Simulation summary

With r²SCAN, we obtain for Zr2CS (R3m) a compression modulus of 173 GPa. As measured, Zr2CS (MAX 211) has a bulk modulus of 186 GPa (anvil cell compression).
Calculations on NaSbO2(OH)2 (Fdd2) with r2SCAN+rVV10 yield a compression modulus of 110 GPa.
Calculations on CaMg2 (P63/mmc) with r²SCAN yield a compression modulus of 32 GPa. Experimentally, it has a bulk modulus of 28.9 GPa.
With r2SCAN+rVV10, we obtain for Rb2Na4O3 (R-3m) a compression modulus of 17 GPa.
Calculations on Cr3AlSi5 (C2) with PBE yield a compression modulus of 185 GPa.
Calculations on tetragonal sodium tetrathiophosphate with r2SCAN+rVV10 yield a compression modulus of 29 GPa.
Calculations on cubic rhenium(VI) oxide with r²SCAN yield a compression modulus of 266 GPa. As measured, ReO3 (Pm-3m) has a bulk modulus of 211 GPa (from measured elastic constants).
Calculations on KLi4Eu2P4 (Immm) with r²SCAN yield a compression modulus of 40 GPa.
With PBE, we obtain for LiMgPtSn (F-43m) a compression modulus of 87 GPa.
Calculations on VMo3Si8 (P4/mmm) with r²SCAN yield a compression modulus of 208 GPa.
Calculations on Ra3BaSi2O4 (Pmn21) with r²SCAN yield a compression modulus of 41 GPa.
Calculations on TlLuTe2 (R-3m) with r²SCAN yield a compression modulus of 35 GPa.
Calculations on RuReO6 (R-3) with r²SCAN yield a compression modulus of 44 GPa.
Calculations on LS2 (Ccc2) with r²SCAN yield a compression modulus of 82 GPa.
With r2SCAN+rVV10, we obtain for RbBeSb (C2/m) a compression modulus of 23 GPa.
With r2SCAN+rVV10, we obtain for RbS (Cmce) a compression modulus of 17 GPa.
Calculations on Gd2Ir5Be2Sn (P4/mbm) with r²SCAN yield a compression modulus of 187 GPa.
Calculations on TaNiB (Cmcm) with PBE yield a compression modulus of 256 GPa.
With r²SCAN, we obtain for Rb2LiTlF6 (Fm-3m) a compression modulus of 46 GPa.
Calculations on actinium oxybromide (P4/nmm) with r2SCAN+rVV10 yield a compression modulus of 63 GPa.
Calculations on CsPbScO4 (P21/m) with r2SCAN+rVV10 yield a compression modulus of 64 GPa.
With r2SCAN+rVV10, we obtain for LaPtIn (P-62m) a compression modulus of 98 GPa.
With r²SCAN, we obtain for sodium tin trifluoride (P63mc) a compression modulus of 22 GPa.
With r2SCAN+rVV10, we obtain for K3Mg2PbBi3 (P2/c) a compression modulus of 22 GPa.